* ScTiCu4Ga2 in P4/mmm: DFT (PBEsol) V/N 14.3 Å³ per atom
* Ta6V2Pd in Immm: DFT (PBEsol) V/N 16.3 Å³ per atom
* Mn4Fe2Pt2PdNi in I4mm: PET-OMat-S (machine-learned potential) V/N 13.7 Å³ per atom
* CeIrGe3 in I4mm: PET-OMat-S (machine-learned potential) V/N 19.8 Å³ per atom
* AsTe in Fm-3m: PET-OMat-S (machine-learned potential) V/N 26.0 Å³ per atom
* ScTi2PtN in I4/mcm: DFT (PBEsol) V/N 14.1 Å³ per atom
* Ta6W5Al in Immm: DFT (r2SCAN) V/N 16.8 Å³ per atom
* MgCuP in P63mc: DFT (r2SCAN) V/N 14.8 Å³ per atom
* PtCoNi2B4 in Pm: DFT (r2SCAN) V/N 8.6 Å³ per atom
* GdIn in R-3m: DFT (PBEsol) V/N 26.2 Å³ per atom; vs measured: GdIn (P4/mmm): volume 26.70 Å³/atom (diffraction)
* Ag3SeF2 in Immm: r2SCAN+SOC V/N 16.8 Å³ per atom
* Hf3ZrNi4Ga2Bi2 in C2: SG4 V/N 18.0 Å³ per atom